PBEsol run on ScNbSn4 [F222], +1% biaxial strain in the (010) plane finished: V/N = 21.5 Å^3/atom
PBEsol run on ordered LiTa0.5Nb0.5O3 [R-3], +0.5% uniaxial strain along [11-20] finished: V/N = 10.6 Å^3/atom
LDA run on Ti3CN2 [P-3m1], +0.5% biaxial strain in the (0001) plane finished: V/N = 9.4 Å^3/atom
PBEsol run on Th2Ga [I4/mcm] finished: V/N = 26.5 Å^3/atom; vs measured: volume = 27.75 Å³/atom (diffraction)
PBEsol run on HfNbTi2O8 [P422], -1.6% biaxial strain in the (100) plane (remark: doubtful: the cells may differ in a second way, such as a distortion that only some of them made, so their differences needn't come from the stated change) finished: V/N = 9.9 Å^3/atom
PBE run on fcc antimony [Fm-3m] finished: V/N = 28.6 Å^3/atom; vs measured: volume = 24.49 Å³/atom (diffraction)
PBEsol run on ordered ThSbSe0.5S0.5 [P21/m], at 3 GPa finished: V/N = 24.2 Å^3/atom
rev-vdW-DF2 run on MgSn2O3 [P4mm] finished: V/N = 18.0 Å^3/atom